First-principles data

formula & symmetry & case & expt. & theory & remark & volume [Å³ per atom] \\
\hline
Ba$_2$AuNiSb$_2$ & P$\bar{6}$m2, No. 187 & - & - & HSE06 & - & 30 \\
Zr7AlN2 & Fm-3m & - & - & HSE06 & - & 18 \\
PbPd$_6$Bi & P4/mmm, No. 123 & - & - & rev-vdW-DF2 & - & 18 \\
Na$_2$IrBr$_6$ & Fm$\bar{3}$m, No. 225 & - & - & PET-OMat-S (machine-learned potential) & - & 30 \\
AgInTeSe & P1, No. 1 & ordered P1 structure with 58% unlike-atom pairs & - & MACE-MPA-0 (machine-learned potential) & - & 32 \\
La$_2$GaTe & R$\bar{3}$m, No. 166 & - & - & r2SCAN & - & 33 \\
Cd$_3$SnS$_3$Te & Amm2, No. 38 & - & - & PBEsol & - & 23 \\
AlIn3Ga4P6Sb2 & Pm & - & - & r2SCAN & - & 24 \\
C5H5FBrN & P21/m & at 1.5 GPa & - & r²SCAN+D3(BJ) & - & 11 \\
Ga$_3$Al$_2$P$_4$Sb & R3m, No. 160 & under biaxial strain of -0.75% in the (11$\bar{2}$0) plane & - & PBEsol & - & 22 \\
CuInSn$_6$ & R$\bar{3}$, No. 148 & - & - & HSE06 & - & 26 \\
C$_6$H$_2$F$_4$ & P2$_1$/c, No. 14 & - & volume 11.81 Å³/atom (173 K, diffraction) & PET-OMat-S+D3(BJ) (machine-learned potential) & doubtful: it relaxed to a cell whose proportions differ from the given one's by over 8% & 12 \\
MoPdS$_4$ & P2$_1$/c, No. 14 & - & - & PBEsol & - & 16 \\
TiCo$_6$Ge$_5$ & Cmmm, No. 65 & - & - & HSEsol & - & 12 \\
AgCdGaTe$_2$Se & Cc, No. 9 & under biaxial strain of +3% in the (100) plane & - & r2SCAN & - & 31 \\
C4H10Se & P21 & at 3 GPa & - & rVV10 & - & 8 \\
Ti$_3$Fe$_4$In & P4/mmm, No. 123 & - & - & r2SCAN & - & 13 \\
K$_4$CuCl$_5$ & R3m, No. 160 & - & - & PBEsol & - & 35 \\
La$_2$GaAl$_2$Sn & Ama2, No. 40 & - & - & r2SCAN & - & 26 \\
CdCeCu$_2$ & P6$_3$/mmc, No. 194 & - & - & PBEsol & - & 19 \\
Mn$_3$CrCoGe$_3$ & P6$_3$22, No. 182 & - & - & PBEsol & - & 13 \\
ScBiSe$_3$ & P$\bar{1}$, No. 2 & - & - & PBEsol & - & 27 \\
YScIn2N4 & I-4m2 & - & - & r2SCAN & - & 13 \\
Y$_3$RhAgPdGa$_3$ & P$\bar{6}$, No. 174 & - & - & r2SCAN & - & 20 \\